## Cs1 I5 Rb4 (space group #71)
DFT-LDA results
calculated E_gap: 3.57 eV

## In1 N1 V2 (space group #194)
RPA@r2SCAN results
remark: doubtful: it includes the strain energy of another functional's geometry
ΔHf: -0.63 eV atom⁻¹

## Cu1 La1 S1 Te1 (space group #166)
GGA-PBEsol results
V/N: 24.8 Å³/atom
experiment: Cu1 La1 S1 Te1 (P21/c): volume 23.46 Å³/atom (153 K, diffraction)

## Cd3 Mg1 S3 Se1 (space group #42)
MACE-MPA-0 (machine-learned potential) results
ΔHf: -0.70 eV atom⁻¹

## Al3 Fe1 Mn2 (space group #123), biaxially strained by +2% in the (001) plane
GGA-PBEsol results
strain along the (001) plane normal: -2.394 %

## Bi1 In1 Ti6 (space group #200)
PET-MAD-S 1.6 (machine-learned potential) results
compression modulus: 99 GPa

## Fe1 O6 Pb2 Zr1 (space group #225), cell parameters taken from TiFePb2O6
r²SCAN results
avg. NN distance rNN: 2.055 Å
average Zr-site bond length (6 nearest neighbors): 2.054 Å

## Co6 Ta1 V1 (space group #25)
OFR2 results
remark: doubtful: it includes the strain energy of another functional's geometry
ΔHf: -0.12 eV atom⁻¹